First-principles data

crystal; symmetry; case; functional; remark; theoretical minimum vertical band gap [eV]; experiment
GeSi2N4; P21/m; (010) surface, 7.4 Å film; HSE06@PBE; -; 2.338; -
AlBN2; -; (11-20) surface slab, ~7 Å slab cut parallel to the {110} planes of the cubic parent structure; DFT-LDA; -; 2.208; -
Mg3ZnCd2Te6; #8; (010) surface plane, 20.4-Å-thick slab; HSE06@PBE; -; 2.349; -
As2Se3; #14; ultrathin sheet, 2 ML; PBE+D3; -; 1.493; bulk As2Se3 (phase not stated): smallest direct gap = 2.2 eV (single crystal, optical absorption and photoconduction)
WMoS3Te; #6; ultrathin sheet, 1 layer thick; rev-vdW-DF2; -; 1.660; -
ordered As2S1.5Se1.5; #8; ultrathin sheet, 1 layer thick; PBE+D4; -; 0.979; -
Ba2Li2CS; #187; (11-20) surface plane, 8.3-Å-thick slab; PBE0@PBE; -; 1.009; -
Ta2O5; #65; (010) surface plane, 13.1-Å-thick slab; HSE06@PBE; -; 3.787; bulk Ta2O5 (Amm2): band gap = 4.0 eV (powder, diffuse reflectance)
Mg2CdZnO4; P4mm; (110) surface, 4.4 Å film; HSE06@PBE; -; 3.237; -
Cd2ZnS3; P3m1; -; GGA-PBEsol; -; 1.048; -
ScInN2; P4/mmm; (110) surface, 4.6 Å film; DFT-LDA; doubtful: the gap is so narrow that the bands may be crossed or inverted; 0.550; -
3R-MoSe2; -; -; PBE+D3(BJ); -; 1.524; MoSe2 (2H, P63/mmc): smallest direct gap = 1.6 eV
rocksalt BaSe; -; (110) surface plane, 18.9-Å-thick slab; PBE+D3; -; 1.669; bulk BaSe (NaCl structure, Fm-3m): smallest direct gap = 3.66 eV (2 K, at X)
ordered Ba0.5Sr0.5F2; #166; (11-20) surface plane, 6.4-Å-thick slab; HSE06@PBE; -; 7.164; -
β-Si3N4; -; (0001) surface plane, 5.8-Å-thick slab; PBE+D3(BJ); -; 2.279; bulk Si3N4 (Fd-3m): band gap = 4.85 eV (powder, soft X-ray emission and absorption)
Pb4SnSe5; #139; (100) surface plane, 8.6-Å-thick slab; HSE; -; 1.298; -